Simulation summary

PBEsol predicts that orthorhombic Nb2O5 (Pbam) (-0.5% [010] uniaxial strain) has an electron effective mass of 0.72 m0. Measurements on unstrained Nb2O5 (phase not stated) find an electron mass of 3 m_e (density-of-states). LDA gives rhombohedral ZnSiN2 (R-3m) a volume per atom of 8.4 Å³/atom. PBE+D4 gives In3P2As (Imm2) a formation energy from the elements of -0.19 eV/atom. SevenNet-0 (machine-learned potential) predicts that a sheet of In2SeS (+2% biaxial strain in its plane) has a frequency of the lowest Γ-point optical mode (negative values denote imaginary frequencies) of -28.64 1/cm. PBE gives hexagonal MgAuP (P-62m) (keeping the MgAgP lattice) a density of states within about 0.2 eV of the Fermi energy of 0.150 states/eV per atom. PBE gives monoclinic Cd3In2GeO8 (Cm) a formation energy from the elements of -1.20 eV/atom. PBE gives monoclinic Y2TaAsO8 (Cm) (under biaxial strain of -2% in the (100) plane) (remark: doubtful) a m_h* (harmonic average over directions) of 3.530 m0. PET-OMat-S (machine-learned potential) gives ZrTa2Nb2N5 (R3m) a formation energy from the elements of -1.10 eV/atom. HSE06 gives tetragonal PbTi2SnO6 (P4/mmm) (under 6 GPa) a calculated minimum direct energy gap of 2.253 eV. GFN1-xTB (tight binding) gives trigonal SnSi5 (P3m1) (keeping the GeSi5 lattice) a G_VRH of 32.74 GPa, a Hill-averaged Young's modulus of 88.60 GPa, a C11 of 148.5 GPa, a C12 of 78.45 GPa, a C13 of 68.33 GPa and a C33 of 177.6 GPa. HSE06@PBE gives orthorhombic MgHf2O5 (Cmcm) a calculated minimum direct energy gap of 6.554 eV. PBE gives orthorhombic ZrSSe (Imma) a volume per atom of 25.3 Å³/atom. PET-OMat-S (machine-learned potential) gives TiSiC2 (P63mc) a frequency of the lowest Γ-point optical mode (negative values denote imaginary frequencies) of 87.64 1/cm. PBE gives tetragonal WSi2 (I4/mmm) (under biaxial strain of -3.6% in the (001) plane) a volume per atom of 12.9 Å³/atom. Experimentally, unstrained WSi2 (I4/mmm) has a volume of 13.48 Å³/atom (diffraction). LDA gives hexagonal IrRu2Co (P-6m2) (remark: doubtful) a magnetic moment per atom of 0.25 μ_B/atom. PBEsol gives cubic MgZnAl4O8 (F-43m) an electron effective mass of 0.36 m0. LDA gives hexagonal SiGe (P-6m2) (under biaxial strain of -1% in the (10-10) plane) (remark: without LO-TO splitting) a maximum zone-center phonon frequency (no LO-TO splitting) of 485 1/cm. When Si0.5Ge0.5 (diamond-type random alloy, Fd-3m) is measured, the highest zone-centre phonon is 490 cm⁻¹ (film, 300 K, Raman scattering). PET-MAD-S 1.6 (machine-learned potential) predicts that Sr2TiNbO6 (P4/mmm) (-2.4% uniaxial strain along [001]) has a strain energy per atom of 7.447 meV atom⁻¹ and a longitudinal stress in uniaxial tension (+) or compression (−) of -8.161 GPa. r2SCAN predicts that monoclinic Mg2TeS (Cm) (remark: doubtful) has a lattice constant b of 12.82 Å. r2SCAN+SOC predicts that hexagonal GaBP2 (P-6m2) has a calculated minimum direct energy gap of 0.524 eV. PBE predicts that trigonal Ga2ScB3N6 (P3m1) has a volume per atom of 9.2 Å³/atom. PBE+D3(BJ) gives trigonal TiW2MoS8 (P3m1) (-3% [11-20] uniaxial strain) a strain energy per atom of 10.94 meV atom⁻¹ and a longitudinal stress in uniaxial tension (+) or compression (−) of -6.789 GPa. LDA gives a freestanding sheet of GeBiSbTe4 (+2% in-plane uniaxial strain perpendicular to the shortest lattice vector) (remark: doubtful) an ionization potential of 5.56 eV. PBEsol gives rhombohedral CoNi2Cu2 (R3m) a density of states within about 0.2 eV of the Fermi energy of 0.963 states/eV per atom, a spin polarization near E_F of -52.52 % and a maximum atom-resolved spin moment of 1.586 Bohr magnetons.